Computed values

Compound, Symmetry, Case, Method, Remark, E_f [eV/atom], measured
monoclinic ordered Ga₀.₁₂₅Al₀.₈₇₅As₀.₅Sb₀.₅, Cm, -, WC, doubtful: it includes the strain energy of another functional's geometry, -0.26, -
W2MoS4Se2, -, sheet, r²SCAN, -, -0.83, -
rhombohedral Y₂ScLaO₆, R3, -, GGA-PBE, -, -3.49, -
TiO2, P6222, -, GGA-PBEsol, -, -2.98, TiO2 (phase not stated): formation enthalpy = -224.6 kcal/mol
ordered Zr₀.₅Ti₀.₅Te₁.₂₅Se₀.₇₅, -, 2D form, PET-OMat-S (machine-learned potential), -, -0.94, -
monoclinic AgNa₃Sb₄Se₇S, Cm, -, BLYP, doubtful: it includes the strain energy of another functional's geometry, -0.48, -
orthorhombic Co₅FeV₂N₂, Fmmm, -, MACE-MPA-0 (machine-learned potential), -, -0.19, -
monoclinic Cd₆S₅Se, Cm, -, r²SCAN, -, -0.79, -
zinc-blende CdTe, F-43m, -, GGA-PBEsol, -, -0.37, "formation enthalpy = -24.33 kcal/mol (ZnS type, 298 K)"
hexagonal CdCsBr₃, P6₃/mmc, -, GGA-PBEsol, -, -1.40, "formation enthalpy = -743 kJ/mol (powder, 298.1 K, solution calorimetry)"
monoclinic ReMoS₄, Cm, -, vdW-DF-cx, doubtful: it includes the strain energy of another functional's geometry, -0.79, -
PbSiN2, P3m1, "sheet, 1 layer", DFT-LDA, doubtful: it includes the strain energy of another functional's geometry, -0.39, -